- orthorhombic Si₃GeSn₂ [Imm2], +1% (001) biaxial strain: PBEsol longest Ge bond length in the first coordination shell 2.616 Å, strain perpendicular to the (001) plane -0.884 %
- tetragonal In₈PAs₇ [I-42m]: PBEsol formation energy -0.20 eV/atom
- tetragonal In₃PSb₂ [I-4m2], +0.5% (001) biaxial strain: PBE+D3(BJ) lowest q = 0 optical phonon frequency ν_opt (minus sign if imaginary) 34.03 cm⁻¹
- hexagonal Al₄N₃P [P-6m2]: PBEsol+D3 computed band gap 0.93 eV
- GaB5N3As3 [P-6m2]: rev-vdW-DF2 (remark: doubtful: the gap is so narrow that the bands may be inverted) effective mass of electrons 0.47 m_0
- cubic Co [Fm-3m]: r2SCAN volume per atom 10.8 Å3/atom [experiment: volume = 11.17 Å³/atom (diffraction)]
- tetragonal In₂PAs [P-4m2], [110]–[001] shear strain: +1.5%: PBE energy difference ΔE with respect to the unstrained lattice 0.646 meV atom⁻¹, shear stress 0.514 GPa
- orthorhombic MoAg [Cmmm], +1% (100) biaxial strain: MACE-MPA-0 (machine-learned potential) volume per atom 16.6 Å3/atom
- monoclinic Ti₂TaNbSe₈ [C2/m]: LDA volume per atom 20.5 Å3/atom
- columbite TiO₂: r2SCAN Voigt–Reuss–Hill shear modulus 97.22 GPa, aggregate Young's modulus Y (VRH) 255.8 GPa, Poisson's ratio (Voigt–Reuss–Hill average) 0.316, longitudinal sound velocity vl (polycrystalline) 9.151 km/s, shear sound speed (polycrystalline) 4.751 km/s [experiment: TiO2 (P42/mnm): Poisson's ratio = 0.28 (296 K, purity 99.6%, sample density 4.01 g/cm3); TiO2 (phase not stated): shear modulus = 111 GPa, transverse speed of sound = 5.15 km/s (isotropic average); TiO2 (rutile, P42/mnm): longitudinal speed of sound = 9.2 km/s (single crystal, 298 K, Hill average from single-crystal constants, Brillouin scattering); TiO2 (tetragonal): Young's modulus = 283 GPa]
- ZrWN2 [P-6m2], at 7.5 GPa: LAK computed band gap 0.00 eV
- orthorhombic Sc₂Fe₅C₄ [Pbam]: PBE volume per atom 9.6 Å3/atom
- orthorhombic RhNiCuAl₃ [Amm2]: AM05 average DOS within approximately ±0.2 eV of the Fermi level 0.332 states/eV per atom
- orthorhombic Nb₃MoCN₃ [Pmm2]: optB88-vdW average DOS within approximately ±0.2 eV of the Fermi level 0.457 states/eV per atom
- tetragonal WTaGeSi₃ [P4mm]: PBEsol total DOS at the Fermi energy 0.223 states/eV per atom
- cubic Ag₃VO₃ [I-43m]: PBE+U largest atomic spin magnetic moment 0.000 μ_B
- trigonal Sn₂Ta₂TiSe₁₀ [P3m1]: rev-vdW-DF2 density 6.750 g cm⁻³, mean nearest-neighbour (NN) spacing 2.646 Å, lattice parameter a 3.645 Å, average distance from the Sn site to its 6 nearest neighbors 2.688 Å
- Zn3Se2Te [P-3m1]: PBE volume per atom 20.8 Å3/atom
- BiBr3 [P-3]: PBE+D3(BJ) volume per atom 37.6 Å3/atom [experiment: BiBr3 (C2/m): volume = 36.37 Å³/atom (diffraction)]
- monoclinic Ni₂GeSi [P2₁/m], -2% (001) biaxial strain: r2SCAN average DOS within approximately ±0.4 eV of the Fermi level 0.285 states/eV per atom
- cubic LuI₂ [Fm-3m]: r2SCAN average DOS within approximately ±0.2 eV of the Fermi level 0.795 states/eV per atom, avg. Fermi velocity vF 4.179 10⁵ m/s
- hexagonal HfSe₂ [P6₃/mmc], at a pressure of 2 GPa: LDA volume per atom 22.3 Å3/atom
- CoCu [P3m1], -1% biaxial strain in the (0001) plane: PBE net spin moment 0.80 μB/atom
- L12 Ni₃Mn [Pm-3m]: SevenNet-0 (machine-learned potential) formation energy -0.10 eV/atom
- Ga2Al2AsP3 [Fmm2], -1% uniaxial strain along [010]: PBEsol+D3(BJ) harmonic mean of the directional hole effective masses 0.239 m_0
- orthorhombic CrMoO₆ [Cmmm]: PET-MAD-S 1.6 (machine-learned potential) volume per atom 13.7 Å3/atom
- BaSrTi2O6 [Pmm2], +2.4% uniaxial strain along [001]: PBEsol (remark: doubtful) harmonic mean of the directional hole effective masses 1.213 m_0
- cubic RbPbBr₃ [Pm-3m], using the RbCdBr₃ cell parameters: PBEsol mean nearest-neighbour (NN) spacing 2.951 Å, average distance from the Pb site to its 6 nearest neighbors 2.725 Å
- monoclinic TiSiN₂O [P2₁]: LDA+U volume per atom 13.8 Å3/atom
- trigonal MgCu₂SiO₄ [P-3m1], at a pressure of 2 GPa: PBE (remark: doubtful) average DOS within approximately ±0.2 eV of the Fermi level 0.337 states/eV per atom
- tetragonal Li₄SrTe₂Br₂ [P4/mmm]: PBE+D3(BJ) volume per atom 28.1 Å3/atom
- trigonal GaAlAs₂ [P3m1], +4.5% (0001) biaxial strain: PBEsol volume per atom 24.6 Å3/atom